Pt₂ZrGe₃ (I4/mmm)
functional: BEEF-vdW
electronic density of states near the Fermi level (within about 0.4 eV): 0.391 states/eV per atom

NaCsBr₂ (P4/nmm)
functional: HSE12s
remark: doubtful
harmonic mean of the directional hole effective masses: 1.263 m_e

B2 CoSi, -1% [111] uniaxial strain
functional: OFR2
electronic density of states near the Fermi level (within about 0.2 eV): 0.787 states/eV per atom
average vF: 2.310 10⁵ m/s
spin polarization near the Fermi level: -67.28 %
max. atomic spin moment ms: 0.690 μB
strain energy per atom: 0.946 meV atom⁻¹
uniaxial normal stress (compression negative): -2.541 GPa

La2Cr2C3 (C2/m)
functional: DFT (PBEsol)
computed energy band gap: 0.0 eV

PbNi₉Fe₂ (P4/mmm)
functional: r2SCAN+rVV10
magnetization M: 1.0 μB/atom

FeTlAl (I4mm)
functional: PET-OMat-S (machine-learned potential)
elastic modulus C44: 17.71 GPa
Poisson's ratio (Voigt–Reuss–Hill average): 0.347
polycrystalline longitudinal sound velocity: 3.182 km s⁻¹
shear sound speed (polycrystalline): 1.538 km s⁻¹
ΘD (elastic): 200.2 K

Sc₆Mg₂O (Fm-3m), (110) plane strained biaxially by -3%
functional: PET-OMat-S (machine-learned potential)
strain energy per atom: 15.59 meV atom⁻¹
mean in-plane stress σ∥ (positive = tensile): -4.018 GPa

NiPdGe₂ (P2₁/m), -2.4% [001] uniaxial strain
functional: HSE06 hybrid DFT
electronic density of states near the Fermi level (within about 0.2 eV): 0.234 states/eV per atom
strain energy per atom: 2.532 meV atom⁻¹
uniaxial normal stress (compression negative): -2.396 GPa

brownmillerite Fe₂Sr₂O₅ (Pbcm)
functional: SevenNet-0 (machine-learned potential)
cell volume per atom: 14 Å³/atom
measured: Fe2Sr2O5 (Ima2): volume = 13.57 Å³/atom (diffraction)

Ga₃In₅S₈ (Pm)
functional: DFT (PBEsol)
ΔHf: -0.5 eV/atom

NiCuCoTi (F-43m)
functional: EAM (force field)
remark: without LO-TO splitting
highest phonon wavenumber at q = 0 (without LO–TO splitting): 290 1/cm

LaZnNb2O7Cl (P4/mmm)
functional: r2SCAN meta-GGA
effective mass of electrons: 0.54 m_e

AlGaBP₃ (Cm)
functional: SCAN
computed Eg^dir: 1.480 eV

KRhSe2 (R-3m), -1% uniaxial strain along [0001]
functional: HSE06 hybrid DFT
computed energy band gap: 1.8 eV

AcLi₂NaP₂ (P-3m1)
functional: HSE06 hybrid DFT
cell volume per atom: 20 Å³/atom

HgMg₅S₄Se₂ (P3m1)
functional: HSE06 hybrid DFT
E_onset (α = 10 μm⁻¹): 4.284 eV
reflectance at 589 nm: 14.59 %
refractive index n (λ = 589 nm): 2.236
imaginary part of the refractive index at 589 nm: 0.001
refractive index n (λ = 193 nm): 2.833
imaginary part of the refractive index at 193 nm: 0.924

SnGe₅Pb₂ (Pmm2)
functional: PET-OMat-S (machine-learned potential)
min. optical phonon freq. at Γ (imag. as negative): 31.79 1/cm

Zr2TaCu3 (P4/mmm)
functional: DFT (PBEsol)
ΔHf: 0.0 eV/atom

Pd₂Ir₂SbAs (P4mm)
functional: DFT (PBEsol)
ΔHf: -0.2 eV/atom

CuAgPdO₄ (Imma), (001) plane strained biaxially by -1%
functional: r2SCAN meta-GGA
electronic density of states near the Fermi level (within about 0.4 eV): 0.425 states/eV per atom
strain energy per atom: 1.152 meV atom⁻¹
mean in-plane stress σ∥ (positive = tensile): -1.400 GPa

Sn₂AuCu₄Ag (Pmm2)
functional: MS1
electronic density of states near the Fermi level (within about 0.2 eV): 0.259 states/eV per atom

VGaNi₃Se₈ (R3m)
functional: PET-OMat-S (machine-learned potential)
ΔHf: -0.4 eV/atom

CsBrF₆ (R-3m), +1.5% [0001] uniaxial strain
functional: DFT (PBEsol)
strain energy per atom: 0.158 meV atom⁻¹
uniaxial normal stress (compression negative): 0.190 GPa

HfZr2PdNi3Sb4 (Pm), -0.8% biaxial strain in the (001) plane
functional: r2SCAN meta-GGA
electronic density of states near the Fermi level (within about 0.4 eV): 0.444 states/eV per atom
strain energy per atom: 1.320 meV atom⁻¹
mean in-plane stress σ∥ (positive = tensile): -1.329 GPa